First-principles data

Task: estimate the HSE06+D3 result for a sheet of BiSBr (P21/m) (5 layers).
Answer: calculated minimum direct band gap 2.632 eV
Measurements on BiSBr (Pnma) find a smallest direct gap of 1.97 eV (nanostructure, diffuse reflectance).

Task: estimate the DFT-r2SCAN result for the (110) surface of GaAl2P3 (C2221) (15.5 Å film).
Answer: calculated minimum direct band gap 1.429 eV

Task: estimate the DFT-HSE06 result for the (110) surface of MgLa2O4 (Cmce) (5.0 Å film).
Answer: calculated minimum direct band gap 4.090 eV

Task: estimate the r²SCAN+rVV10 result for Sn₅SSe₄(110) (I4/mmm) (11.8 Å film).
Answer: calculated minimum direct band gap 0.765 eV

Q: What does SCAN give for InGaAlAs₃(112̄0) (P3m1) (10.3 Å film)?
A: The calculated minimum direct band gap is 1.297 eV.

Task: estimate the DFT-PBEsol result for an isolated sheet of MgSnGe₂O₆ (R3) (2 layers).
Answer: calculated minimum direct band gap 3.374 eV

Task: estimate the DFT-r2SCAN result for CsHS(101) (I4/m) (18.0 Å film).
Answer: calculated minimum direct band gap 3.868 eV

Q: What does HISS+SOC give for CsNaHgTe₂(100) (I4̄m2) (4.8 Å film)?
A: The calculated minimum direct band gap is 1.961 eV.

Q: What does HSEsol give for AgCuIn₂Se₄(100) (I4̄2m) (14.8 Å film)?
A: The calculated minimum direct band gap is 0.821 eV.
As measured, AgCuIn2Se4 (alloy, I-42d) has a band gap of 1.14 eV (film, optical absorption).

Task: estimate the HSE06+D3 result for an isolated sheet of Ca₂CdI₆ (P3̄1m) (4 layers) (remark: doubtful: the cell may not be fully relaxed).
Answer: calculated minimum direct band gap 3.634 eV

Task: estimate the HSE06+D3 result for HfZrS₂Se₂ (Cm).
Answer: calculated minimum direct band gap 1.438 eV

Q: What does DFT-HSE06 give for K2CdSbH (P21/m)?
A: The calculated minimum direct band gap is 1.549 eV.

Task: estimate the DFT-HSE06 result for Sr₂Zr₃O₈(110) (C2/m) (11.2 Å film).
Answer: calculated minimum direct band gap 5.344 eV

Q: What does PBE0@PBE give for Ca₂ZrSnS₆(010) (P2₁/c) (10.5 Å film)?
A: The calculated minimum direct band gap is 2.581 eV.

Q: What does DFT-HSE06 give for PtSiS(100) (Pca2₁) (8.6 Å film) (remark: doubtful)?
A: The calculated minimum direct band gap is 0.667 eV.

Q: What does HSE06+D3(BJ) give for an isolated sheet of TiMo₂S₆ (Cm) (2 layers)?
A: The calculated minimum direct band gap is 0.490 eV.

Task: estimate the HSE06+D3 result for a sheet of ZrPt2S2Se4 (Cm) (4 layers).
Answer: calculated minimum direct band gap 1.601 eV

Task: estimate the HSEsol+SOC result for Cs₂GeF₂Cl₄(100) (I4/mmm) (7.0 Å film).
Answer: calculated minimum direct band gap 4.949 eV

Q: What does DFT-HSE06 give for RbLiBr₂(100) (Immm) (10.7 Å film)?
A: The calculated minimum direct band gap is 5.036 eV.

Q: What does DFT-PBEsol give for KHS(110) (Pmc2₁) (4.1 Å film)?
A: The calculated minimum direct band gap is 3.001 eV.

Task: estimate the HSE03 result for CdZn₄O₅(100) (I4̄) (11.0 Å film).
Answer: calculated minimum direct band gap 1.931 eV

Task: estimate the DFT-r2SCAN result for CaTlSbCl₆(112̄0) (P312) (7.0 Å film).
Answer: calculated minimum direct band gap 3.611 eV

Q: What does BEEF-vdW give for BaPb₄Se₅ (Immm)?
A: The calculated minimum direct band gap is 1.154 eV.

Task: estimate the DFT-r2SCAN result for GaAl₃BAs₅(100) (Imm2) (7.7 Å film).
Answer: calculated minimum direct band gap 1.052 eV